Computed values

crystal & space group & case & theory & remark & result & experiment \\
\hline
Ge2SiN4 & Imma & started as Imma (form 1) & HSE06@PBE & - & calculated Eg 3.55 eV & - \\
VFe2Co & P4/mmm, No. 123 & +1.5% uniaxial strain along [100], other dimensions held & PBEsol & doubtful & calculated Eg 0.00 eV & - \\
Hf4CrN5 & I4/m & -3% biaxial strain in the (001) plane & MS2 & doubtful: the run may have ended in a false, metastable or unconverged electronic or spin state & density of electronic states g(E) within roughly 0.2 eV on either side of the Fermi level 0.314 states/eV per atom; spin polarization ratio near the Fermi energy 3.23 %; largest atomic spin magnetic moment 1.606 Bohr magnetons & - \\
CaPbZrTiO6 & Aem2, No. 39 & - & LDA+U & doubtful & electron effective mass 0.81 m_e & - \\
Lu2GaScS6 & P-6m2, No. 187 & - & MACE-MPA-0 (machine-learned potential) & - & compression modulus 77 GPa & - \\
Cu2MnGaSe4 & I-4 & - & PBEsol & - & density of electronic states g(E) within roughly 0.2 eV on either side of the Fermi level 0.315 states/eV per atom; spin polarization ratio near the Fermi energy 99.90 %; largest atomic spin magnetic moment 3.816 Bohr magnetons & - \\
WMoS2Se2 & - & two-dimensional (2D) nanosheet, +2.25% biaxial strain in its plane & PBEsol & - & E_vac − E_VBM 5.54 eV & - \\
HfZrSiGeTe8 & - & two-dimensional (2D) nanosheet, +2% uniaxial strain along a shortest lattice vector, other dimensions held & PBE & - & electron effective mass 0.36 m_e & - \\
In2GeSiO7 & Cm, No. 8 & - & PBE & - & formation energy from the elements -1.90 eV per atom & - \\
hcp Cu & P63/mmc & at 9 GPa & PBEsol & without LO-TO splitting & highest phonon wavenumber at q = 0 (without LO–TO splitting) 292 cm⁻¹ & - \\
LiCuZrS3 & Cmcm, No. 63 & +2.25% biaxial strain in the (001) plane, other dimensions held & PBE & - & average nearest-neighbor distance 2.431 Å; minimum distance from S to its nearest neighbors 2.280 Å; longest S–neighbour distance in the first coordination sphere 2.339 Å & - \\
NbWO4 & I-4m2 & - & PET-MAD-S 1.6 (machine-learned potential) & without LO-TO splitting & highest phonon wavenumber at q = 0 (without LO–TO splitting) 612 cm⁻¹ & - \\
Hf2Ti3VN6 & Cm, No. 8 & +1% uniaxial strain along [001] & r²SCAN & - & volume 10.2 Å³/atom & - \\
ScGe2InTe5 & P3m1, No. 156 & at 2 GPa & optB88-vdW & - & volume 29.1 Å³/atom & - \\
ThNiSn & F-43m, No. 216 & - & PBEsol & - & volume 22.9 Å³/atom & volume 23.35 Å³/atom (diffraction) \\
zinc-blende CdSe & F-43m & - & PBE+U & - & volume 29.8 Å³/atom & CdSe (P63mc): volume 28.05 Å³/atom (diffraction) \\
InGaAs2 & Pmc21, No. 26 & - & PET-OMat-S+D3(BJ) (machine-learned potential) & - & volume 25.6 Å³/atom & - \\
TaWSSe3 & P3m1, No. 156 & - & PBE+D3(BJ) & - & formation energy from the elements -0.76 eV per atom & - \\
γ-tungstic oxide & - & - & PBE & - & volume 14.4 Å³/atom & volume 13.22 Å³/atom (diffraction) \\
Ti4Mn2Ag3O13 & C2/m, No. 12 & - & PBE+U & - & volume 11.9 Å³/atom & - \\
alpha-titanium & P63/mmc, No. 194 & +2.25% uniaxial strain along [0001] & EAM (force field) & - & frequency of the lowest Γ-point optical mode (negative values denote imaginary frequencies) 137.5 cm⁻¹ & - \\
PdNi3Ge4 & Pm, No. 6 & at 3 GPa & PET-OMat-S (machine-learned potential) & - & volume 14.1 Å³/atom & - \\
Ga4AlP5 & R3m, No. 160 & -0.75% biaxial strain in the (0001) plane & PET-OMat-S (machine-learned potential) & - & volume 20.6 Å³/atom & - \\
lead(II) telluride (PbTe) & - & two-dimensional (2D) nanosheet & HSE06 & - & calculated minimum vertical band gap 1.530 eV & - \\